tetragonal CaBe(CO3)2 (#81); r²SCAN; formation energy -2.16 eV/atom
orthorhombic ErMo2GaAl3 (#42); r²SCAN; formation energy -0.43 eV/atom
monoclinic GeTa2O7 (#5); GGA-PBE; formation energy -2.43 eV/atom
monoclinic NaOCN (#8); r²SCAN; formation energy -1.04 eV/atom
orthorhombic BaCu2O4 (#65); r2SCAN+rVV10; formation energy -1.47 eV/atom
fluorite-type PtAl2 (#225); r²SCAN; formation energy -0.97 eV/atom; vs measured: formation enthalpy -252 kJ/mol (quoted from the de Boer and Pretorius compilations)
α-Na3AlH6; r²SCAN; formation energy -0.27 eV/atom; vs measured: formation enthalpy -238 kJ/mol
rhombohedral Li3SbS3 (#161); r2SCAN+rVV10; formation energy -1.09 eV/atom
hexagonal Mn3Os3SiAs2 (#189); r²SCAN; formation energy -0.28 eV/atom
hexagonal LiFeAs (#189); GGA-PBE; formation energy -0.34 eV/atom
hexagonal Fr2Se2 (#189); r2SCAN+rVV10; formation energy -1.07 eV/atom
tetragonal Cs2CdPtCl6 (#139); r²SCAN; formation energy -1.51 eV/atom
orthorhombic LuAlSe3 (#62); r2SCAN+rVV10; formation energy -1.50 eV/atom
LiNbO3 (Pnma); GGA-PBE; formation energy -2.43 eV/atom; vs measured: LiNbO3 (R3c): formation enthalpy -1338 kJ/mol
orthorhombic MnFe2O2F4 (#60); r2SCAN+U; formation energy -2.41 eV/atom
orthorhombic Ca2VSbO6 (#36); r²SCAN; formation energy -2.72 eV/atom
monoclinic La2ThSnS6 (#11); r2SCAN+rVV10; formation energy -2.04 eV/atom
orthorhombic Bi(SO4)F (#20); HSE; formation energy -1.56 eV/atom
Hf2RhAuSn2 (P-4m2); r²SCAN; formation energy -0.74 eV/atom
monoclinic CaO2 (#15); r²SCAN; formation energy -2.16 eV/atom; vs measured: CaO2 (CaC2 type, I4/mmm): formation enthalpy -157.5 kcal/mol (298 K)
cubic Mn2MoO4 (#227); r²SCAN; formation energy -1.83 eV/atom
B1 InP; r²SCAN; formation energy -0.10 eV/atom; vs measured: InP (F-43m): formation enthalpy -0.46 eV/atom (298 K)
Rb4Ge4Si3O16 (R3m); r²SCAN; formation energy -2.32 eV/atom
cubic PdBe5 (#216); r²SCAN; formation energy -0.32 eV/atom
orthorhombic Rb2Zn3S4 (#72); HSE; formation energy -1.10 eV/atom
cubic InBr (#225); r2SCAN+rVV10; formation energy -0.67 eV/atom; vs measured: InBr (Cmcm): formation enthalpy -173.6 kJ/mol, or -0.8996 eV/atom (298 K)
orthorhombic CsCr5Se8 (#71); r²SCAN; formation energy -0.94 eV/atom
tetragonal NaLuCr2O8 (#82); r²SCAN; formation energy -2.33 eV/atom
Li5B3O4F6 (P1); r²SCAN; formation energy -2.87 eV/atom
hexagonal Ti2Fe3P (#194); r²SCAN; formation energy -0.55 eV/atom
orthorhombic WOsIr (#62); r²SCAN; formation energy -0.18 eV/atom
Cs2NbVBr6 (Pmm2); r2SCAN+U+rVV10; formation energy -1.48 eV/atom